First-principles data

According to MEAM (force field), triiron aluminide [Fm-3m, no. 225] has a V/N of 11.9 Å3/atom.
According to PET-OMat-S (machine-learned potential), tungsten disilicide [Pnma, no. 62] has a V/N of 14.3 Å3/atom. Measurements on WSi2 (I4/mmm) find a volume of 13.48 Å³/atom (diffraction).
According to BEEF-vdW, 3R-tantalum disulfide [R3m, no. 160] ((0001) biaxial strain, ε = -1%) has a V/N of 20.7 Å3/atom. In the lab, unstrained TaS2 (Fmm2) shows a volume of 35.06 Å³/atom (diffraction).
At the MACE-MPA-0+D3(BJ) (machine-learned potential) level, CH5NO2 [Pc, no. 7] (4 GPa) shows a V/N of 7.7 Å3/atom.
According to PET-OMAD-S (machine-learned potential), InRu4Zr5 [P4/mmm, no. 123] (-1.2% strain applied along the [100] axis) has a V/N of 17.8 Å3/atom.
According to r2SCAN+rVV10, C2H8CoN2O4Te2 [P21/c, no. 14] (8 GPa) has a V/N of 10.4 Å3/atom.
At the rVV10 level, C4H6N4O3Se2 [P-1, no. 2] (3 GPa) shows a V/N of 10.0 Å3/atom.
At the r2SCAN meta-GGA level, Li2CdPbO4 [Cmmm] shows a V/N of 11.5 Å3/atom.
According to DFT (PBEsol), vanadium monoselenide [P63/mmc, no. 194] (remark: not the ground state) has a V/N of 16.6 Å3/atom. In the lab, it shows a volume of 16.59 Å³/atom (diffraction).
According to HSE06+D3, C10H5Cl2NO2 [P-1, no. 2] has a V/N of 11.8 Å3/atom. Experiment gives it a volume of 11.82 Å³/atom (173 K, diffraction).
At the MACE-MPA-0 (machine-learned potential) level, Co3Si [P63/mmc, no. 194] (+3% strain applied along the [1-100] axis) shows a V/N of 10.8 Å3/atom.
At the rev-vdW-DF2 level, SnAl2CdO6 [P-3m1, no. 164] ((0001) biaxial strain, ε = -2%) shows a V/N of 11.8 Å3/atom.
According to Stillinger-Weber (force field), Zn5Hg2Te7 [I-4m2, no. 119] has a V/N of 29.8 Å3/atom.
At the DFT (PBEsol) level, Ti3CoPd2Ge3 [Amm2] (+0.5% biaxial strain in the (001) plane) shows a V/N of 14.7 Å3/atom.
According to DFT (PBEsol), Mg2Zn4Se5S [P1] has a V/N of 23.0 Å3/atom.
According to r2SCAN+D3(BJ), C31H19N3 [Cc] (-1.5% biaxial strain in the (001) plane) has a V/N of 9.9 Å3/atom. Experimentally, unstrained C31H19N3 (Cc) has a volume of 10.31 Å³/atom (102 K, diffraction).
At the PET-MAD-S 1.6+D3(BJ) (machine-learned potential) level, Sb2S2Se [R-3m] shows a V/N of 25.1 Å3/atom.
At the HSE06+D3 level, C8H4N2S2 [P21/c, no. 14] (4.5 GPa) shows a V/N of 9.8 Å3/atom. Measurements on C8H4N2S2 (P21/c) at ambient pressure find a volume of 11.69 Å³/atom (153 K, diffraction).
At the r2SCAN meta-GGA level, WCs2Cl4I2 [I4/mmm, no. 139] shows a V/N of 35.0 Å3/atom.
At the DFT (PBEsol) level, AuIrMnV [Pmmm, no. 47] (remark: doubtful) shows a V/N of 13.9 Å3/atom.
At the HSE06 hybrid DFT level, HfCs2I3Cl3 [Fmm2, no. 42] (remark: doubtful: two programs disagree under PBEsol) shows a V/N of 41.7 Å3/atom.
At the r2SCAN meta-GGA level, Sn2PbSrO6 [I-42m, no. 121] ((100) biaxial strain, ε = -1.5%) shows a V/N of 13.2 Å3/atom.
According to SevenNet-0 (machine-learned potential), BiMg2KRbSb [Amm2, no. 38] has a V/N of 35.6 Å3/atom.
At the PBEsol+D3(BJ) level, C4Cl4S3 [P-1] shows a V/N of 18.7 Å3/atom. As measured, it has a volume of 21.18 Å³/atom (180 K, diffraction).